According to r2SCAN+rVV10, rhombohedral Br8HgSr3 [R-3m] has a distance to the next valence band of 0.00 eV.
According to r²SCAN, orthorhombic Bi2CdGeO6 [Pbcn] has a hole mass (along c) of 1.3 m_e, a hole mass (along b) of 6.4 m_e and a hole mass (along a) of 6.5 m_e.
At the r²SCAN level, triclinic BaO7P2Zn [P-1] shows a volume of 13.1 Å³ per atom. Experimentally, it has a volume of 13.01 Å³/atom (diffraction).
According to r2SCAN+rVV10, Tl5NbS4Cl2 [Amm2] has a mean Bader charge (Tl) of 0.67 e, a mean Bader charge (Nb) of 1.92 e, a mean Bader charge (S) of -0.95 e and a mean Bader charge (Cl) of -0.72 e.
At the r2SCAN+U level, rhombohedral Cr5O14Sr5 [R-3m] shows a states at the Fermi level per eV per atom of its element (Sr 4d) of 0.043, a states at the Fermi level per eV per atom of its element (Cr 3d) of 0.91 and a states at the Fermi level per eV per atom of its element (O 2p) of 0.31.
At the r2SCAN+rVV10 level, triclinic C26H22CuN4O10 [P-1] shows a theoretical least direct gap slope with log volume of 2.29 eV and a hydrostatic bulk modulus of 12.1 GPa.
At the r²SCAN level, orthorhombic C2Nb4Si [Cmcm] shows an elastic constant (C11) of 387 GPa, an elastic constant (C12) of 169 GPa, an elastic constant (C13) of 164 GPa, an elastic constant (C22) of 328 GPa, an elastic constant (C23) of 200 GPa and an elastic constant (C33) of 378 GPa.
At the r²SCAN level, Fe2C [P-31m] shows a reflectance (450 nm) of 50 %, a reflectance (550 nm) of 49 %, a reflectance (633 nm) of 53 % and a reflectance (650 nm) of 53 %.
According to r²SCAN, rhombohedral CdO12S3Ti [R3c] has an energy above hull of 0.0 meV/atom, a cohesive energy of 4.63 eV/atom and a density of 3.17 g/cm³.
At the r²SCAN level, monoclinic C2ClO6Sr2 [C2/m] shows an energy of formation of -2.17 eV per atom.
At the r²SCAN level, tetragonal GdRu2Si2 [I4/mmm] shows a mean Bader charge (Gd) of 1.67 e, a mean Bader charge (Ru) of -1.09 e and a mean Bader charge (Si) of 0.25 e.
At the r²SCAN level, tetragonal InIrSc2 [P4/mmm] shows an electrons per atom (filled shells, Sc 3d) of 1.8, a band centre from the Fermi level (filled shells, Sc 3d) of -2.64 eV, an electrons per atom (filled shells, Ir 5d) of 8.1, a band centre from the Fermi level (filled shells, Ir 5d) of -3.48 eV, an electrons per atom (filled shells, In 5s) of 1.2 and a band centre from the Fermi level (filled shells, In 5s) of -5.96 eV.
According to r2SCAN+rVV10, monoclinic AsSe7Sn4 [Cm] has a volume of 26.1 Å³ per atom.
According to r2SCAN+U, triclinic F6O2V3 [P-1] has an other spins edge below the valence band top of 2.42 eV and an other spins edge above the conduction band bottom of 1.07 eV.
At the r²SCAN level, CaAl2SiO6 [C2] shows a shear modulus of 88.4 GPa, a Young's modulus of 222 GPa, a Poisson ratio of 0.25, a density of 3.44 g/cm³, a hydrostatic bulk modulus of 148 GPa and a universal anisotropy index of 0.23. Experimentally, CaAl2SiO6 (Ca-Tschermaks, C-centered clinopyroxene, C2/c) has a density of 3.438 g/cm³ (from unit cell).
According to r2SCAN+rVV10, monoclinic AsBaSr [P21/m] (remark: elastically unstable) has an elastic constant (C11) of 21.6 GPa, an elastic constant (C12) of 4.2 GPa, an elastic constant (C13) of 5.6 GPa, an elastic constant (C22) of 35.7 GPa, an elastic constant (C23) of 11.2 GPa and an elastic constant (C33) of 37.0 GPa.